Calculated properties

Calculations on α-N4Si3 ((10-10) biaxial strain, ε∥ = +2.4%, ε⊥ = 0) with GFN1-xTB (tight binding) (remark: doubtful) yield a hole conductivity effective mass (directional harmonic mean) of 3.236 m_e.
Calculations on FeMnNaO4 (Imma) (+1.5% uniaxial deformation along [001]) with PET-OMat-S (machine-learned potential) yield a volume of 11.6 Å³ per atom.
With GW (G₀W₀@LDA), we obtain for zinc-blende InP (F-43m) (+1.5% uniaxial strain along [110], other dimensions held) a theoretical bandgap energy of 1.03 eV. Measurements on unstrained InP (zincblende, F-43m) find a band gap of 1.41 eV (0 K).
Calculations on a sheet of WSSe with HSE06 yield a theoretical bandgap energy of 2.38 eV.
With rVV10, we obtain for ReO3-type O3W (-0.75% equibiaxial strain in (110)) a minimum optical phonon frequency ω_min at the Γ point (imaginary modes negative) of -263.6 cm⁻¹.
Calculations on HgIn2S4 (P-42m) with PET-OMAD-S+D3(BJ) (machine-learned potential) yield a minimum optical phonon frequency ω_min at the Γ point (imaginary modes negative) of 44.74 cm⁻¹.
Calculations on CoNbO4 (Cmmm) (under 15 GPa) with PBE yield a density of electronic states g(E) within roughly 0.2 eV on either side of the Fermi level of 0.317 states/eV per atom.
With MACE-MPA-0 (machine-learned potential), we obtain for CuFeMnNi (Pmmm) (remark: not the ground state) an E_form of 0.06 eV per atom.
With r2SCAN, we obtain for AsHS3 (R-3) a theoretical bandgap energy of 0.00 eV.
Calculations on STi (P-6m2) with PBE yield a Fermi-surface average of vF of 2.186 10⁵ m/s and an E − E(R-3m) of -137.4 meV/atom.
Calculations on MoO3 (Ama2) (cell parameters taken from CrO3) with r2SCAN+D3(BJ) yield a ⟨dNN⟩ (Mo site, 4-fold coordination) of 1.777 angstrom.
Calculations on InN5Sc2Y2 (P1) (63% unlike-species pairs, P1 ordering) with MACE-MPA-0 (machine-learned potential) yield a bulk elastic modulus of 173 GPa.
Calculations on a free-standing 2D crystal of Bi2Se3 with PBE yield a minimum optical phonon frequency ω_min at the Γ point (imaginary modes negative) of 37.49 cm⁻¹.
With MACE-MPA-0 (machine-learned potential), we obtain for Mg2O3Zn (C2/m) (-1.5% equibiaxial strain in (001)) a strain energy Es of 4.687 meV/atom and a mean in-plane stress (negative in compression) of -5.185 GPa.
Calculations on DyMn6Si6Tm5 (Imm2) with PBE yield a volume of 17.8 Å³ per atom.
Calculations on InN3Sc2 (P-3m1) ((0001) biaxial strain, ε∥ = +3%, ε⊥ = 0) with r2SCAN+D3(BJ) yield an εs of 56.5.
Calculations on NaCl-type BHf with r2SCAN yield a volume of 14.0 Å³ per atom.
With PBE+D3(BJ), we obtain for Se2V (P-3m1) (remark: doubtful) a density of electronic states g(E) within roughly 0.2 eV on either side of the Fermi level of 0.646 states/eV per atom.
Calculations on Cl9Ga5 (R-3c) (under 6 GPa) with PBEsol yield a volume of 19.7 Å³ per atom.
Calculations on As6B5In (Amm2) with r2SCAN yield a density of electronic states g(E) within roughly 0.4 eV on either side of the Fermi level of 0.081 states/eV per atom.
Calculations on FeNiRu2 (C2/m) (-2.4% equibiaxial strain in (001)) with MACE-MPA-0 (machine-learned potential) yield a volume of 12.5 Å³ per atom.
Calculations on NbBiO5 (Cc) with PBE yield a hole conductivity effective mass (directional harmonic mean) of 2.289 m_e.
Calculations on SrSbNO2 (I4/mcm) with LDA yield an E_form of -1.74 eV per atom.
With BLYP, we obtain for hcp Fe (P63/mmc) (remark: doubtful) a density of electronic states g(E) within roughly 0.2 eV on either side of the Fermi level of 1.317 states/eV per atom and a Fermi-surface average of vF of 3.466 10⁵ m/s.
Calculations on anatase TiO2 (I41/amd) (at 6 GPa) with PBEsol yield a theoretical bandgap energy of 2.03 eV. Experiment gives TiO2 (anatase, I41/amd) at ambient pressure a band gap of 3.2 eV.
With CHGNet 0.3.0 (machine-learned potential), we obtain for Ba2FeNbO6 (Amm2) (remark: without LO-TO splitting) a highest-frequency Γ mode without LO–TO splitting of 648 cm⁻¹.
With r2SCAN, we obtain for Ti2GeSiO8 (C2/m) (on the lattice of Sn2GeSiO8) a mean nearest-neighbour distance of 1.890 angstrom and a ⟨dNN⟩ (Ti site, 6-fold coordination) of 1.999 angstrom.
With PBE, we obtain for Ta (Im-3m) a density of electronic states g(E) within roughly 0.2 eV on either side of the Fermi level of 1.307 states/eV per atom and a Fermi-surface average of vF of 6.095 10⁵ m/s.
Calculations on CrMg2O8S (Amm2) with CHGNet 0.3.0 (machine-learned potential) (remark: without LO-TO splitting) yield a highest-frequency Γ mode without LO–TO splitting of 1033 cm⁻¹.
With PBEsol, we obtain for W2GeSiO8 (Cmmm) a volume of 9.9 Å³ per atom.
With MACE-MPA-0 (machine-learned potential), we obtain for NbTa2Al6 (C222) a minimum optical phonon frequency ω_min at the Γ point (imaginary modes negative) of -65.92 cm⁻¹.
Calculations on Hg2Pb6S3Se5 (Pm) with PBEsol (remark: doubtful) yield an electron effective mass of 0.17 m_e.